{"formula": "Zr2TiMoN4", "sg": "I-4m2", "case": "+2% biaxial strain in the (001) plane", "xc": "AM05", "D(E) averaged from about 0.2 eV below to about 0.2 eV above EF [states/eV per atom]": 0.585}
{"formula": "NiMnSb", "sg": "F-43m, cubic", "case": "on the lattice of MnPtSb", "xc": "PBE", "minimum optical phonon frequency ω_min at the Γ point (imaginary modes negative) [cm⁻¹]": 115.1}
{"formula": "ordered CdS0.2Te0.8", "sg": "R3m, rhombohedral", "xc": "LDA", "V/N [Å3/atom]": 31.2}
{"formula": "Zn2HgS2Se", "sg": "P3m1, trigonal", "xc": "PBE", "V/N [Å3/atom]": 23.4}
{"formula": "tetra-auricupride (CuAu)", "xc": "LDA", "V/N [Å3/atom]": 13.8, "measured": "volume 14.39 Å³/atom (diffraction)"}
{"formula": "RuTiSr2O6", "sg": "I4/m, tetragonal", "case": "+1.5% uniaxial strain along [001]", "xc": "r2SCAN", "net magnetic moment μ [μ_B/atom]": 0.20}
{"formula": "W4Nb", "sg": "C2/m, monoclinic", "xc": "LDA", "calculated bandgap energy [eV]": 0.00}
{"formula": "Mo4HfZrN6", "sg": "P-3m1, trigonal", "case": "-2% uniaxial strain along [0001]", "xc": "PBEsol", "V/N [Å3/atom]": 10.3}
{"formula": "Nb2HfO6", "sg": "C222, orthorhombic", "xc": "MACE-MPA-0 (machine-learned potential)", "formation energy [eV per atom]": -2.69}
{"formula": "NbTiN2", "sg": "I4_1/amd, tetragonal", "xc": "MACE-MPA-0 (machine-learned potential)", "total energy with respect to the Pmm2 structure [meV per atom]": -109.0}
{"formula": "SnSi5Ge5C", "sg": "Pm, monoclinic", "xc": "GFN1-xTB (tight binding)", "V/N [Å3/atom]": 21.2}
{"formula": "CoPdO2 delafossite", "case": "+2% biaxial strain in the (0001) plane, other dimensions held", "xc": "LDA", "remark": "doubtful", "D(E) averaged from about 0.2 eV below to about 0.2 eV above EF [states/eV per atom]": 0.200, "mean Fermi speed [10⁵ m/s]": 4.287}
{"formula": "Bi4S3Te3", "case": "sheet, +2.4% biaxial strain in its plane", "xc": "HSE06", "calculated smallest direct gap [eV]": 1.222}
{"formula": "alpha-tin selenide", "sg": "Pnma, orthorhombic", "case": "+2.25% uniaxial strain along [010]", "xc": "PBE0@PBE", "calculated bandgap energy [eV]": 1.78, "measured": "unstrained SnSe (orthorhombic (GeS-type, Pnma)): band gap 0.89 eV (single crystal, 300 K, optical absorption)"}
{"formula": "Pt3Ge", "sg": "C2/m, monoclinic", "case": "at 12 GPa", "xc": "MACE-MPA-0 (machine-learned potential)", "remark": "doubtful", "V/N [Å3/atom]": 14.8}
{"formula": "CrMo2TaN4", "sg": "P-6m2, hexagonal", "xc": "PBEsol", "D(E) averaged from about 0.2 eV below to about 0.2 eV above EF [states/eV per atom]": 0.464}
{"formula": "AuCsSe", "sg": "Cmcm, orthorhombic", "xc": "MACE-MPA-0 (machine-learned potential)", "V/N [Å3/atom]": 38.8, "measured": "volume 35.34 Å³/atom (diffraction)"}
{"formula": "Au3CuSn4", "sg": "P-3m1, trigonal", "case": "-2% biaxial strain in the (0001) plane", "xc": "PBE+D3", "remark": "doubtful: it includes the strain energy of another functional's geometry", "strain energy [meV per atom]": -3.712}
{"formula": "RuLaSr2O6", "sg": "R-3, rhombohedral", "case": "-3% biaxial strain in the (11-20) plane", "xc": "PBE", "highest spin moment of any atom [μB]": 1.523, "strain energy [meV per atom]": 17.45, "direction-averaged in-plane stress σip (positive for tension) [GPa]": -6.333}
{"formula": "alpha-potassium borohydride", "sg": "F-43m, cubic", "case": "-1% uniaxial strain along [110]", "xc": "PBE", "minimum optical phonon frequency ω_min at the Γ point (imaginary modes negative) [cm⁻¹]": 161.0, "ε∞ (isotropic average)": 2.302, "static refractive index n(0) averaged over directions": 1.517, "measured": "unstrained KBH4 (cubic, F-43m): refractive index 1.494 (at 589 nm)"}
{"formula": "silica", "sg": "P6_322, hexagonal", "xc": "SevenNet-l3i5 (machine-learned potential)", "formation energy [eV per atom]": -2.80, "measured": "SiO2 (tridymite): formation enthalpy -217.1 kcal/mol"}
{"formula": "SiCO4", "sg": "P21", "xc": "PBEsol", "calculated smallest direct gap [eV]": 6.245}
{"formula": "Na2SnCSbO7", "sg": "P21/m", "xc": "PBEsol", "calculated bandgap energy [eV]": 0.00}
{"formula": "sodium manganese dioxide", "sg": "P-1, triclinic", "case": "+1% uniaxial strain along [001]", "xc": "PBE", "net magnetic moment μ [μ_B/atom]": 0.00}